1. LaY3Se6 (Fdd2, no. 43): PET-OMAD-S (machine-learned potential) V/N 29.2 Å³ per atom
2. MgP2 (Pna2_1, no. 33): GGA-PBEsol V/N 22.9 Å³ per atom
3. TiTa3Si2 (Fmm2, no. 42): HSE V/N 15.8 Å³ per atom
4. ordered Rb0.75K0.25I (Cmmm, no. 65): GGA-PBEsol V/N 47.1 Å³ per atom
5. V4CN3 (Pmm2): mBEEF V/N 8.6 Å³ per atom
6. TaMo3 (Fm-3m, no. 225): PET-OMat-S (machine-learned potential) V/N 16.3 Å³ per atom
7. ordered Nb0.5Ta0.5C (R-3m, no. 166): MACE-MPA-0 (machine-learned potential) V/N 11.3 Å³ per atom
8. AlBAs2 (P-4m2, no. 115), (001) biaxial strain, ε = +1.5%: GGA-PBEsol V/N 18.2 Å³ per atom
9. Li4SrSb2 (R-3m): r²SCAN V/N 23.3 Å³ per atom
10. GaAlBAs3 (C222_1, no. 20): r²SCAN V/N 19.4 Å³ per atom
11. Mg2Ge2PBi3 (C2, no. 5): GGA-PBEsol V/N 30.3 Å³ per atom
12. YBS3 (C2/m), +0.75% biaxial strain in the (001) plane: PET-OMAD-S (machine-learned potential) V/N 17.7 Å³ per atom
13. Y2Zn (I4/mcm): r²SCAN V/N 27.1 Å³ per atom
14. Sr4BrCl7 (Pm): TM V/N 30.1 Å³ per atom
15. Zr3RhAl3Ge2 (P-62m, no. 189): GGA-PBEsol V/N 17.0 Å³ per atom
16. NaScSe2 (P-3m1, no. 164): HSE V/N 23.3 Å³ per atom
17. Mg2InAl3O8 (R-3m): PET-OMat-S (machine-learned potential) V/N 10.6 Å³ per atom
18. Cu2SnSTe2 (Cmc21): MACE-MPA-0 (machine-learned potential) V/N 26.4 Å³ per atom
19. BP (P4_2/mnm, no. 136): GGA-PBEsol V/N 12.2 Å³ per atom [experimental value: BP (F-43m): volume 11.77 Å³/atom (diffraction)]
20. KMgCuS2 (P2/c, no. 13): r²SCAN V/N 23.6 Å³ per atom
21. alpha-oxygen (O), pressure: 1.5 GPa: HSE06+D3(BJ) V/N 15.2 Å³ per atom
22. NaGaVO4 (I-4, no. 82): r²SCAN V/N 15.0 Å³ per atom
23. MnP-type NiGe, uniaxially strained by +2% along [001]: GGA-PBEsol V/N 13.2 Å³ per atom [experimental value: unstrained NiGe (Pnma): volume 13.40 Å³/atom (diffraction)]
24. ScLaPt2Al2 (P-3m1, no. 164): r2SCAN+SOC V/N 20.2 Å³ per atom